Computed values

Q: What does DFT-PBEsol give for ordered W0.5Mo0.5Ni (#123)?
A: The elastic modulus C33 is 354.2 GPa, the elastic modulus C44 is 163.4 GPa, the Poisson's ratio (Hill) is 0.326, the polycrystalline longitudinal elastic wave velocity vl is 5.684 km/s, the transverse acoustic velocity vT in polycrystalline form is 2.889 km/s and the Debye temperature ΘD from the average sound velocity is 411.4 K.

Task: estimate the DFT-PBEsol result for NiSr3N2O (#123) ((001)-plane biaxial strain: +0.75%).
Answer: volume per atom 17.7 Å^3/atom

Q: What does DFT-PBEsol give for Hg3Zn3Se5Te (#156)?
A: The elastic modulus C44 is 16.73 GPa, the Poisson's ratio (Hill) is 0.348, the polycrystalline longitudinal elastic wave velocity vl is 3.355 km/s, the transverse acoustic velocity vT in polycrystalline form is 1.620 km/s and the Debye temperature ΘD from the average sound velocity is 181.9 K.

Q: What does DFT (LDA) give for hexachlorobenzene (C6Cl6) (#14) ((100)-plane biaxial strain: +1%) (remark: doubtful)?
A: The hole effective mass mh* harmonically averaged over directions is 3.613 mₑ.

Task: estimate the HSE06+D3(BJ) result for C9H3BCl4F2N2 (P-1) (at 1.5 GPa).
Answer: theoretical band-gap energy 2.06 eV

Task: estimate the MACE-MPA-0 (machine-learned potential) result for TiRhCoCu (F-43m) (remark: without LO-TO splitting).
Answer: top zone-centre optical mode 221 cm-1

Task: estimate the rVV10 result for intermetallic VPd3 (#194) (+1.5% (0001) biaxial strain, out-of-plane dimension fixed).
Answer: strain energy Es 8.296 meV atom⁻¹ and average in-plane stress (tensile positive) 5.537 GPa

As measured, SiC (R3m) has a volume of 10.34 Å³/atom (diffraction).
Q: What does DFT-PBEsol give for 87R-silicon carbide?
A: The volume per atom is 10.3 Å^3/atom.